First-principles data

Pm6ZnSe4 (space group Cmcm) was studied in r2SCAN+rVV10, where its mean atomic volume equals 27.2 Å3/atom.
Dy2GeBr2 (space group P-3m1) was studied in r2SCAN+rVV10, where its mean atomic volume equals 28.6 Å3/atom.
Within r²SCAN, CdCr4Se8 (space group F-43m) is found to have a mean atomic volume of 22.4 Å3/atom.
W2O3I4 (space group C2/m) was studied in r2SCAN+rVV10, where its mean atomic volume equals 25.8 Å3/atom.
Within GGA-PBEsol, dmitryivanovite (monocalcium aluminate) is found to have a mean atomic volume of 12.4 Å3/atom. In the lab, it shows a volume of 12.73 Å³/atom (diffraction).
ScGeTe4 (space group P-1) was studied in HSE06+D3, where its mean atomic volume equals 29.5 Å3/atom.
RuVO4 (space group Cmmm) was studied in r²SCAN, where its mean atomic volume equals 10.1 Å3/atom.
Zn5Te4Se (space group Imm2) was studied in r2SCAN+rVV10, where its mean atomic volume equals 26.9 Å3/atom.
Ge2SeS (space group Pmc21) was studied in r2SCAN+D4, where its mean atomic volume equals 22.6 Å3/atom.
Li4CaP2 (space group R-3m) was studied in r²SCAN, where its mean atomic volume equals 16.6 Å3/atom.
Within r2SCAN+rVV10, In2GeS (space group Cmcm) is found to have a mean atomic volume of 26.6 Å3/atom.
BaB6 (barium hexaboride) (space group Pm-3m) was studied in r2SCAN+rVV10, where its mean atomic volume equals 11.1 Å3/atom. In the lab, BaB6 (Pm-3m) shows a volume of 11.11 Å³/atom (diffraction).
chalcopyrite BeSiAs2 was studied in HSE06+D3, where its mean atomic volume equals 18.1 Å3/atom.
Within r2SCAN+rVV10, BaSrHfSnO6 (space group F-43m) is found to have a mean atomic volume of 13.9 Å3/atom.
Within r2SCAN+U, Na5Ca3Sb2O10 (space group P1) is found to have a mean atomic volume of 13.0 Å3/atom.
Cr2UO6 (space group P-31m) was studied in r²SCAN, where its mean atomic volume equals 11.1 Å3/atom. In experiments on it, the volume is 11.07 Å³/atom (diffraction).